Calculated properties

ordered In₀.₅Ga₀.₂₅Al₀.₂₅N (P3m1), 12 GPa by GW (G0W0@PBE) → theoretical minimum direct energy gap 1.463 eV
Nb2CN (R-3m) by GGA-PBEsol → N(E) within ~0.4 eV of EF 0.323 states/eV per atom, E − E(P4/mmm ordering) -26.90 meV per atom
rhombohedral CdSnO₃, uniaxially strained by +2.4% along [0001] by GGA-PBEsol → average volume per atom 13.2 A^3/atom
GaAl2N2Sb (P21) by PET-OMat-S (machine-learned potential) (remark: without LO-TO splitting) → ω_max(Γ) 628 cm-1
cristobalite-type BAsO₄ by WC → theoretical band gap Eg 4.43 eV
ordered K₀.₂₅Li₁.₇₅O (P-43m) by GGA-PBEsol → theoretical minimum direct energy gap 3.928 eV
CaAl2 (I4/mmm) by MS2 → average volume per atom 22.2 A^3/atom [measured: CaAl2 (Fd-3m): volume = 21.49 Å³/atom (diffraction)]
B20 NiSi (P2₁3) by SevenNet-l3i5 (machine-learned potential) (remark: without LO-TO splitting) → ω_max(Γ) 329 cm-1 [measured: NiSi (Pnma): highest zone-centre phonon = 398 cm⁻¹ (film, Raman scattering at room temperature)]
O6 Ti1 Zr2 (C222) by r2SCAN meta-GGA → formation enthalpy -3.30 eV atom⁻¹
ordered Sn₀.₅Ge₀.₅S₀.₅Te₀.₅ (R3m), (0001)-plane biaxial strain: -3.6% by rev-vdW-DF2 → lowest q = 0 optical phonon frequency ν_opt (minus sign if imaginary) 59.94 cm-1
B2 Co1 Fe1 (Pmn2₁), (001)-plane biaxial strain: +3% by DFT-LDA → N(E) within ~0.2 eV of EF 0.691 states/eV per atom, degree of spin polarisation around EF -68.53 %, largest local spin magnetic moment μ_spin 1.076 Bohr magnetons
diopside (CaMgSi2O6) (C2/c) by DFT-LDA → static εr 8.2 [measured: static permittivity = 8.6 (diopside, at 1 MHz)]
Fe1 Sm1 Tb1 (P2₁/c) by GGA-PBE → formation enthalpy 0.14 eV atom⁻¹
GeHf3O8 (C2), +3.38% shear strain between [001] and [010] by GGA-PBEsol → total energy per atom referenced to zero strain 1.895 meV per atom, shearing stress (τ) 0.670 GPa
WMoSe4 (P-3m1) by HSE06@PBE → theoretical band gap Eg 1.30 eV [measured: Mo0.5W0.5Se2 (monolayer, P63/mmc): optical gap = 1.65 eV (monolayer, 12 K, photoluminescence)]
Al1 Co1 Ni1 (I4mm) by GGA-PBE (remark: doubtful: it includes the strain energy of another functional's geometry) → formation enthalpy -0.28 eV atom⁻¹
Ba3 O9 Ru2 Sr1 (P-3m1) by GGA-PBEsol → average volume per atom 14.2 A^3/atom
ZrO2 (P42/nmc), -0.75% biaxial strain in the (110) plane by GGA-PBE → unit cell dimension a 3.615 Å, c lattice constant 5.241 Å, D_calc 5.976 g/cm^3, average nearest-neighbor distance ⟨dNN⟩ 2.080 Å, shortest O–neighbor distance in the first coordination shell 2.080 Å, longest O–neighbour distance in the first coordination sphere 2.080 Å [measured: unstrained ZrO2 (P42/nmc): a = 3.599, c = 5.159 Å (powder X-ray diffraction); unstrained ZrO2 (tetragonal, P42/nmc): density = 6.1 g/cm³ (high-temperature form)]
As2 Fe1 Li1 O7 (C2) by PBE+U → magnetization M 0.00 μ_B/atom
Ca2 La1 Li1 O12 Ti4 (I4/mmm) by DFT-LDA → average volume per atom 11.1 A^3/atom
ordered In₀.₅Ga₀.₂₅Sc₀.₂₅N (P3m1) by GGA-PBEsol → average volume per atom 14.1 A^3/atom
ScLuAl2O6 (Pmma), at 6 GPa by GGA-PBEsol → electron band mass 1.38 mₑ
N2 V1 W1 (Pmm2), 5 GPa by GGA-PBE → N(E) within ~0.2 eV of EF 0.466 states/eV per atom, average band velocity magnitude at EF 4.076 10⁵ m/s
F2 Zn1 (Fm-3m) by rSCAN (remark: doubtful: it includes the strain energy of another functional's geometry) → energy relative to the rutile phase 128.0 meV per atom
AlAs (Fm-3m), on the lattice of SnAs by PET-OMat-S (machine-learned potential) → G_Hill 16.96 GPa, isotropic Young's modulus in the Voigt–Reuss–Hill (VRH) scheme 37.22 GPa, elastic stiffness coefficient c11 29.94 GPa, elastic stiffness coefficient c12 8.14 GPa, elastic stiffness coefficient c44 22.81 GPa [measured: unstrained AlAs (F-43m): shear modulus = 44 GPa, Young's modulus = 116 GPa]
Al3 As2 Sb1 (P3m1) by PET-OMat-S (machine-learned potential) (remark: without LO-TO splitting) → ω_max(Γ) 356 cm-1
Al1 As4 Sb3 (Pmm2) by GGA-PBE → N(E) within ~0.2 eV of EF 0.189 states/eV per atom
Cr1 Mo1 O6 (P4/mmm) by MACE-MPA-0 (machine-learned potential) → G_Hill 83.74 GPa, isotropic Young's modulus in the Voigt–Reuss–Hill (VRH) scheme 209.7 GPa, elastic stiffness coefficient c11 389.8 GPa, elastic stiffness coefficient c12 41.52 GPa, elastic stiffness coefficient c13 23.80 GPa, elastic stiffness coefficient c33 318.0 GPa
N3 Nb2 Ti1 (P-3m1) by MS2 → N(E) within ~0.2 eV of EF 0.433 states/eV per atom
La2YLuO6 (P3m1), -3% biaxial strain in the (0001) plane by GGA-PBEsol → lattice strain Δd/d0 of the (0001) planes 3.900 %
4H-GeC (P6₃mc), +2% biaxial (0001) strain at constant perpendicular cell length by DFT-LDA → lowest q = 0 optical phonon frequency ν_opt (minus sign if imaginary) 123.6 cm-1
Ba2 Ca1 O9 Ti3 (P-3m1) by DFT-LDA (remark: doubtful) → directionally averaged hole effective mass (harmonic mean) 1.153 mₑ